DFT results

We ran HSE06 hybrid DFT on CaLaSeTe (space group No. 99) (superlattice period 4 + 4) and found that its density of states within about 0.4 eV of the Fermi level is 0.318 states/eV per atom.
We ran GGA-PBEsol on GeNdRe (space group No. 129) and found that its density is 11.07 g/cm³, its mean distance to the nearest neighbour is 2.718 Å, its lattice constant a is 4.079 Å, its lattice constant c is 7.265 Å and its mean distance from Re to its 4 nearest neighbours is 2.578 Å.
We ran r²SCAN50 on LiNbO3-type MgO3Ti (space group No. 161) and found that its calculated band gap is 8.54 eV. In experiments on MgO3Ti (R-3), the band gap is 3.7 eV (298 K).
We ran r2SCAN meta-GGA on AuIn4Sb (space group No. 166) and found that its lattice constant a is 4.652 Å, its lattice constant c is 26.32 Å, its density is 7.860 g/cm³, its mean distance to the nearest neighbour is 2.891 Å and its mean distance from In to its 3 nearest neighbours is 2.931 Å.
When MnCoFe6Pd2Ni2 (space group Pm) (2 + 2 superlattice) is calculated with HSE12, the density of states within about 0.4 eV of the Fermi level is 0.255 states/eV per atom, the spin polarisation near the Fermi level is -30.87 % and the largest spin moment on one atom is 3.851 μB.
When Br2Cl2Li2Mn (space group No. 25) (superlattice period 2 + 2) is calculated with GGA-PBEsol, the electron effective mass is 1.72 electron masses.
When BCRu2 (space group No. 187) (superlattice period 3 + 3) is calculated with MS-PBEl, the density of states within about 0.4 eV of the Fermi level is 0.356 states/eV per atom.
When Ni3Pd3Sn2 (space group Pmm2) (1 + 1 superlattice) is calculated with r2SCAN meta-GGA, the formation energy is -0.24 eV per atom.
When LaScZr2P4 (space group P21/m) (2 + 2 superlattice) is calculated with r2SCAN meta-GGA, the volume is 20.7 Å³ per atom.
When O4SnV (space group No. 113) (superlattice period 2 + 2) is calculated with GGA-PBEsol, the volume is 10.9 Å³ per atom.
We ran DFT-LDA on S4TaW (space group No. 160) (superlattice period 1 + 1) and found that its volume is 17.2 Å³ per atom.
We ran MACE-MPA-0 (machine-learned potential) on Cr (space group Im-3m) and found that its volume is 11.8 Å³ per atom. In the lab, Cr (Im-3m) shows a volume of 11.99 Å³/atom (diffraction).